DFT results

At the r2SCAN level, ThCoSi (P4/nmm, tetragonal) shows a ΔEf of -0.67 eV per atom.
According to r2SCAN+rVV10, BaMg2Sn2 (P4/nmm, tetragonal) has a ΔEf of -0.59 eV per atom.
At the HSE06 level, Ba2CuBi (Fm-3m, cubic) shows a ΔEf of -0.63 eV per atom.
At the r2SCAN+rVV10 level, MgZnGeTe3 (P3m1) shows a ΔEf of -0.47 eV per atom.
According to HSE06, KBiTi2O6 (P3) has a ΔEf of -2.39 eV per atom.
At the r2SCAN level, ThPt2Be2 (I4/mmm, tetragonal) shows a ΔEf of -0.86 eV per atom.
At the r2SCAN level, Na2Nb4O11 (R3c, rhombohedral) shows a ΔEf of -2.81 eV per atom.
Experimentally, BiSeI (Pnma) has a formation enthalpy of -103 kJ/mol (at 298 K, by electromotive force measurements). According to r2SCAN+rVV10, BiSeI (P2/m, monoclinic) has a ΔEf of -0.43 eV per atom.
According to PBEsol, Cs2PbClF3 (I4mm, tetragonal) has a ΔEf of -2.34 eV per atom.
At the r2SCAN level, NaIrB (P4/nmm, tetragonal) shows a ΔEf of -0.25 eV per atom.
At the r2SCAN+rVV10 level, Na2TlInBr4 (Amm2) shows a ΔEf of -1.29 eV per atom.
In experiments on HgSO4 (Pmn21), the formation enthalpy is -704.2 kJ/mol (orthorhombic, 298 K). At the r2SCAN+rVV10 level, HgSO4 (Pmn21, orthorhombic) shows a ΔEf of -1.19 eV per atom.
According to vdW-DF3-opt2, NbMoS4 (P-6m2, hexagonal) has a ΔEf of -1.04 eV per atom.
At the r2SCAN level, AuSbI3Br (P21) shows a ΔEf of -0.31 eV per atom.
In experiments on ZnO (P63mc), the formation enthalpy is -348.28 kJ/mol (zincite, 298 K). At the r2SCAN level, ZnO shows a ΔEf of -1.64 eV per atom.
At the r2SCAN+rVV10 level, Zn(NH2)Cl (I212121, orthorhombic) shows a ΔEf of -0.78 eV per atom.
At the PBE level, Na4HgTlSb (R3m, rhombohedral) shows a ΔEf of -0.28 eV per atom.
At the r2SCAN+rVV10 level, AcTeBr (P4/nmm, tetragonal) shows a ΔEf of -2.15 eV per atom.
According to vdW-DF3-opt2, K3HTe (Pm-3m, cubic) has a ΔEf of -0.77 eV per atom.
At the r2SCAN+rVV10 level, BaAg2Te2 (Pnma, orthorhombic) shows a ΔEf of -0.92 eV per atom.
When Cr2O3(H2O) (phase not stated) is measured, the formation enthalpy is -358 kcal/mol, or -1.94 eV/atom (298 K). At the r2SCAN+rVV10 level, CrO(OH) (R3m) shows a ΔEf of -1.96 eV per atom.
According to PBEsol, Na2AuSn3 (P63/mmc, hexagonal) has a ΔEf of -0.28 eV per atom.
Measurements on SnO (tetragonal, P4/nmm) find a formation enthalpy of -280.71 kJ/mol (298 K). According to HSE06, SnO (P21/c, monoclinic) has a ΔEf of -1.23 eV per atom.
According to PBE, YZn12 (I4/mmm, tetragonal) has a ΔEf of -0.18 eV per atom.
According to r2SCAN, NaSnN (P63mc, hexagonal) has a ΔEf of -0.18 eV per atom.
According to r2SCAN, BaIrGe2Sb (I4mm, tetragonal) has a ΔEf of -0.60 eV per atom.
At the r2SCAN+rVV10 level, CaIn2Te (I4/mmm, tetragonal) shows a ΔEf of -0.70 eV per atom.
Experimentally, InTe (I4/mcm) has a formation enthalpy of -17.2 kcal/mol (298 K). According to r2SCAN, InTe (Cmc21, orthorhombic) has a ΔEf of -0.43 eV per atom.
At the r2SCAN level, YCdGa (P-6m2, hexagonal) shows a ΔEf of -0.53 eV per atom.
At the r2SCAN level, WNi3Si4 (R3, rhombohedral) shows a ΔEf of -0.30 eV per atom.
At the PBE level, PdAu3Hg2Tl (R-3m, rhombohedral) shows a ΔEf of 0.01 eV per atom.
At the r2SCAN level, LaBN2 (P21, monoclinic) shows a ΔEf of -1.52 eV per atom.